Calculated properties

TcPd2PtO6 (Cmmm) by r2SCAN+rVV10 → average DOS within approximately ±0.2 eV of the Fermi level 0.572 states/eV per atom
Be5Hf (P6/mmm) by rSCAN → E_form -0.25 eV per atom
Ca2Si3O8 (C2/m) by HISS+SOC → computed minimum vertical band gap 7.698 eV
ScAuO2 (R-3m) by MN12-SX → computed minimum vertical band gap 3.125 eV
Zr2TiOs3 (P-3m1) by PET-OMAD-S (machine-learned potential) → VRH shear modulus G 96.50 GPa, polycrystalline Young's modulus (Hill) 251.7 GPa, max. Γ phonon freq. (computed cell) 245.6 1/cm, mixing energy relative to TiOs and ZrOs in the Pm-3m structure 50.04 meV per atom, Voigt-Reuss-Hill Poisson ratio ν_VRH 0.304, longitudinal wave velocity of the polycrystalline aggregate 5.012 km s⁻¹
HgBeZnTe3 (P3m1) by DFT-LDA → E_form -0.25 eV per atom
Pb4HgSe3Te2 (R3m) by GFN1-xTB (tight binding) → B_0 89 GPa
LaLuScAu3 (I4/mmm) by vdW-DF-C09 → average DOS within approximately ±0.4 eV of the Fermi level 0.796 states/eV per atom
RuRh3Al4 (P4/mmm) by HISS → lowest q = 0 optical phonon frequency ν_opt (minus sign if imaginary) 102.0 1/cm
Zr3Cu (P4/mmm) by GGA-PBEsol (remark: doubtful) → mean magnitude of the group velocity on the Fermi surface 2.640 10⁵ m/s
SrTiN2 (I-42d) by optB88-vdW → V/N 15.8 Å3/atom
KNbO3 (P4mm), -4.5% uniaxial strain along [001], other dimensions held by GGA-PBEsol (remark: doubtful: two programs disagree under PBEsol; without LO-TO splitting) → highest phonon wavenumber at q = 0 (without LO–TO splitting) 568 1/cm [lab value: unstrained KNbO3 (orthorhombic perovskite, Amm2): highest zone-centre phonon 601 cm⁻¹ (ceramic, Raman)]